Calculated properties

With rev-vdW-DF2, we obtain for CdHg₂Te₄Zn [I4̄] a volume of 34.8 Å³ per atom.

Experimentally, CdHgO2 (C2/m) has a volume of 15.04 Å³/atom (diffraction). With PET-OMAD-S+D3(BJ) (machine-learned potential), we obtain for CdHgO₂ [R3̄m] a volume of 15.8 Å³ per atom.

In experiments on NNbO (P21/c), the volume is 10.65 Å³/atom (diffraction). Calculations on β-NNbO with DFT (PBEsol) yield a volume of 10.5 Å³ per atom.

With PET-OMat-S (machine-learned potential), we obtain for cesium hexafluoroosmate(V) [R3̄] (uniaxially strained by +3% along [11̄00]) a volume of 20.0 Å³ per atom.

Calculations on Nb₂PdSe₆ [C2/m] with optB88-vdW yield a volume of 23.1 Å³ per atom.

In experiments on AlSb (F-43m), the volume is 28.86 Å³/atom (diffraction). Calculations on aluminum antimonide with revTPSS yield a volume of 29.5 Å³ per atom.

With SevenNet-l3i5 (machine-learned potential), we obtain for MgSe [R3m] a volume of 27.0 Å³ per atom.

With r²SCAN+SOC, we obtain for CuHg₃ [Pm3̄m] a volume of 19.5 Å³ per atom.

With DFT (PBEsol), we obtain for RbCdIrBr4Cl2 [C2] a volume of 32.2 Å³ per atom.

With r2SCAN meta-GGA, we obtain for Ru₃W [P4/mmm] a volume of 14.2 Å³ per atom.

With r2SCAN meta-GGA, we obtain for InGaSb2P4 [Amm2] a volume of 21.7 Å³ per atom.

Calculations on CaGeLa₂N [P4/mmm] with PET-MAD-S 1.6 (machine-learned potential) yield a volume of 24.1 Å³ per atom.

With DFT-LDA, we obtain for HfPtAu2 [P4/mmm] a volume of 17.0 Å³ per atom.

With r2SCAN meta-GGA, we obtain for AgPdIn2Bi2 [F222] a volume of 23.6 Å³ per atom.

Calculations on CoGe₂Zr [P4/nmm] with DFT (PBEsol) yield a volume of 15.6 Å³ per atom.

With r²SCAN+SOC, we obtain for AgBaSn [P4/nmm] a volume of 31.7 Å³ per atom.